formula	symmetry	case	method	remark	calculated band-gap energy [eV]	observed
ScCuSSe	P3m1	in the unit cell of LuCuSSe	MS1	-	1.14	-
palmierite-type barium orthovanadate	-	-1.5% [1-100] uniaxial strain	PBE0	-	6.14	unstrained Ba3V2O8 (R-3m): band gap = 3.57 eV (powder, UV-vis diffuse reflectance)
ordered HgS0.25Se0.75	Cm	-	r2SCAN0	-	0.58	-
ZnInAsSe	R3m	biaxial ε∥ = -1%, (0001) plane	DFT (LDA)	doubtful: the result may owe much to the strain of another method's geometry	0.00	-
ordered Cd0.4Zn0.6O	R-3m	in the unit cell of Mg2Zn3O5	DFT-PBEsol	-	0.46	Cd0.4Zn0.6O (alloy, wurtzite, P63mc): optical gap = 2.95 eV (direct, electrodeposited polycrystalline film, optical transmission)
Zn4SSe2Te	I-4	-	GAM	-	1.68	-
beryllium peroxide (BeO2)	Pa-3	-	DFT-HSE06	-	6.88	-
Sr2AuAs	Fm-3m	-	DFT-HSE06	-	0.81	-
HfTiZnGa	I-4m2	-	rev-vdW-DF2	-	0.00	-
KBa2BiO5	Immm	-	GW (G0W0 from HSE06)	-	3.69	-
Ag2InBS4	I-4	biaxial ε∥ = +2%, (001) plane	sX-LDA	-	1.97	-
WMo2Se2Te4	P3m1	+2% biaxial strain in the (0001) plane, other dimensions held	r2SCAN+rVV10+SOC	-	0.32	-
rhombohedral LN	R3c	-	HISS	-	5.90	optical gap = 3.8 eV (optical absorption)
scheelite zirconium germanate	-	biaxial ε∥ = +3%, (001) plane	DFT-HSE06	-	5.30	-
ordered Mg0.5Cd0.5B2	Pmmm	-	DFT-r2SCAN	-	0.00	-
Zn5Al2S8	I-4m2	-	HISS	-	4.13	-